We ran DFT-PBEsol on MgCd2SeSTe in Cm (+3% biaxial strain in the (001) plane, other dimensions held) (remark: without LO-TO splitting) and found that its maximum zone-center phonon frequency (no LO-TO splitting) is 294 1/cm. When CsLuS2 in P63/mmc is calculated with WC (remark: without LO-TO splitting), the maximum zone-center phonon frequency (no LO-TO splitting) is 290 1/cm. We ran PET-OMAD-S (machine-learned potential) on BiPO4 in I41/a (remark: without LO-TO splitting) and found that its maximum zone-center phonon frequency (no LO-TO splitting) is 930 1/cm. In experiments on BiPO4 (P21/c), the highest zone-centre phonon is 1076 cm⁻¹ (FTIR of powder). When NbWV2Ge2 in P4mm is calculated with DFT-PBEsol (remark: without LO-TO splitting), the maximum zone-center phonon frequency (no LO-TO splitting) is 325 1/cm. We ran CHGNet 0.3.0 (machine-learned potential) on NaFeO3 in R-3c (at the lattice parameters of NaRuO3) (remark: without LO-TO splitting) and found that its maximum zone-center phonon frequency (no LO-TO splitting) is 460 1/cm. When Zr4CN3 in Cmmm is calculated with PET-OMAD-S (machine-learned potential) (remark: without LO-TO splitting), the maximum zone-center phonon frequency (no LO-TO splitting) is 604 1/cm. We ran DFT-r2SCAN on Cu2Ga2Se3S in C2 (at 2 GPa) (remark: without LO-TO splitting) and found that its maximum zone-center phonon frequency (no LO-TO splitting) is 341 1/cm. We ran MEAM (force field) on MoPt2 in Immm (uniaxially strained by -0.5% along [100]) (remark: without LO-TO splitting) and found that its maximum zone-center phonon frequency (no LO-TO splitting) is 207 1/cm. We ran DFT-HSE06 on open-framework Si (Si24) in Cmcm (remark: without LO-TO splitting) and found that its maximum zone-center phonon frequency (no LO-TO splitting) is 545 1/cm. Experimentally, Si (diamond, Fd-3m) has a highest zone-centre phonon of 15.56 THz (Raman spectroscopy). When WMo in Cmmm is calculated with PET-OMAD-S (machine-learned potential) (remark: without LO-TO splitting), the maximum zone-center phonon frequency (no LO-TO splitting) is 237 1/cm. We ran MACE-MPA-0+D3(BJ) (machine-learned potential) on Mg2CdZn3Te6 in P3m1 (remark: without LO-TO splitting) and found that its maximum zone-center phonon frequency (no LO-TO splitting) is 272 1/cm. When Nb5Ga in Cmmm is calculated with PET-OMAD-S (machine-learned potential) (remark: without LO-TO splitting), the maximum zone-center phonon frequency (no LO-TO splitting) is 219 1/cm. When Ga2AlBP4 in P-42m is calculated with GFN1-xTB (tight binding) (remark: without LO-TO splitting), the maximum zone-center phonon frequency (no LO-TO splitting) is 461 1/cm. When FeN2 in Pnnm (at the lattice parameters of RuN2) is calculated with DFT-r2SCAN (remark: doubtful; without LO-TO splitting), the maximum zone-center phonon frequency (no LO-TO splitting) is 1306 1/cm. When CdSiN2 in I-42d ((001) biaxial strain, ε = +1.2%) is calculated with DFT-HSE06 (remark: without LO-TO splitting), the maximum zone-center phonon frequency (no LO-TO splitting) is 922 1/cm. When Li3SbS4 in I-42m is calculated with DFT-PBEsol (remark: without LO-TO splitting), the maximum zone-center phonon frequency (no LO-TO splitting) is 392 1/cm. We ran DFT-PBEsol on ZrRhCoAl in F-43m (remark: not the ground state; without LO-TO splitting) and found that its maximum zone-center phonon frequency (no LO-TO splitting) is 286 1/cm. We ran PET-OMAD-S (machine-learned potential) on Cu2CdPbS2Se2 in C2 (at the lattice parameters of Cu2CdGeS2Se2) (remark: without LO-TO splitting) and found that its maximum zone-center phonon frequency (no LO-TO splitting) is 347 1/cm. We ran HISS on CoB in Cmcm (remark: without LO-TO splitting) and found that its maximum zone-center phonon frequency (no LO-TO splitting) is 753 1/cm. We ran MACE-MPA-0 (machine-learned potential) on Ti4NbCo in P4/mmm ([001]–[100] shear strain: +4.5%) (remark: without LO-TO splitting) and found that its maximum zone-center phonon frequency (no LO-TO splitting) is 262 1/cm. We ran rVV10 on Mg2SnZnO4 in Pmm2 (remark: without LO-TO splitting) and found that its maximum zone-center phonon frequency (no LO-TO splitting) is 514 1/cm. We ran DFT-PBEsol on NaBiOTe in P4/nmm (remark: without LO-TO splitting) and found that its maximum zone-center phonon frequency (no LO-TO splitting) is 384 1/cm. We ran DFT (LDA) on D03 Fe3Al (remark: doubtful; without LO-TO splitting) and found that its maximum zone-center phonon frequency (no LO-TO splitting) is 392 1/cm. We ran DFT-r2SCAN on MgY2Al in Fm-3m (remark: without LO-TO splitting) and found that its maximum zone-center phonon frequency (no LO-TO splitting) is 241 1/cm. When La2Au in P-3m1 (at the lattice parameters of La2Ir) is calculated with DFT-r2SCAN (remark: without LO-TO splitting), the maximum zone-center phonon frequency (no LO-TO splitting) is 99 1/cm. When In4TeSeS2 in R3m is calculated with PET-MAD-S 1.6+D3(BJ) (machine-learned potential) (remark: without LO-TO splitting), the maximum zone-center phonon frequency (no LO-TO splitting) is 273 1/cm. We ran DFT-HSE06 on KInSTe in Cc (remark: without LO-TO splitting) and found that its maximum zone-center phonon frequency (no LO-TO splitting) is 336 1/cm. When ZnTe in P6422 is calculated with bond-order (force field) (remark: doubtful: it relaxed to a cell whose proportions differ from the given one's by over 8%; without LO-TO splitting), the maximum zone-center phonon frequency (no LO-TO splitting) is 252 1/cm. Experimentally, ZnTe (zinc blende, F-43m) has a highest zone-centre phonon of 177 cm⁻¹ (single crystal, 300 K, off-resonance Raman). We ran DFT-PBEsol on CaCu2Si in R-3m (remark: without LO-TO splitting) and found that its maximum zone-center phonon frequency (no LO-TO splitting) is 346 1/cm. When Y2ScIn2 in Immm is calculated with SevenNet-l3i5 (machine-learned potential) (remark: doubtful: it relaxed to a cell whose proportions differ from the given one's by over 8%; without LO-TO splitting), the maximum zone-center phonon frequency (no LO-TO splitting) is 154 1/cm. We ran DFT-r2SCAN on V5Ru in Cmmm (remark: without LO-TO splitting) and found that its maximum zone-center phonon frequency (no LO-TO splitting) is 307 1/cm. When KBeN in Cmce is calculated with PET-OMat-S (machine-learned potential) (remark: doubtful: it relaxed to a cell whose proportions differ from the given one's by over 8%; without LO-TO splitting), the maximum zone-center phonon frequency (no LO-TO splitting) is 887 1/cm.